Computed values

| compound | symmetry | system | expt. | functional | remark | theoretical minimum direct energy gap [eV] |
|---|---|---|---|---|---|---|
| 3C-SiC | F-43m | (110) surface, 15.5 Å film, hydrogen-capped | bulk SiC (3C, F-43m): smallest direct gap 5.8 eV (X5v-X1c critical point transition, assigned with band calculation, reflectivity) | PBEsol+D3 | - | 1.583 |
| WSeTe | P-3m1, trigonal | - | - | HSE06@PBE | - | 1.719 |
| α-cristobalite SiO2 | P4_12_12, tetragonal | (001) surface, 8.8 Å slab | bulk SiO2 (P42/mnm): optical gap 8.75 eV (single crystal, 290 K, optical absorption threshold) | HSE06 | - | 5.419 |
| In2CS | R3m, rhombohedral | - | - | PBE0 | - | 0.880 |
| HfSn2Se6 | C2/m | - | - | HSE06@PBE | - | 1.125 |
| tetragonal ZrO2 | - | (100) surface, 3.6 Å slab | ZrO2 (tetragonal, P42/nmc): smallest direct gap 5.87 eV (film, nanostructure, 5 nm layers in Al2O3 nanolaminate, Al2O3 absorption subtracted, optical transmission and reflection) | PBE0@PBE | - | 6.230 |
| Sc2S2Se | I-4m2 | (100) surface, 5.7 Å film | - | HSE06+D3(BJ) | doubtful: the run may have ended in a false, metastable or unconverged electronic or spin state | 0.236 |
| monoclinic InGaO3 | C2/m, monoclinic | (001) surface, 11.8 Å slab | bulk InGaO3 (β-Ga2O3 type, C2/m): band gap 3.3 eV (approximate) | r2SCAN | - | 1.127 |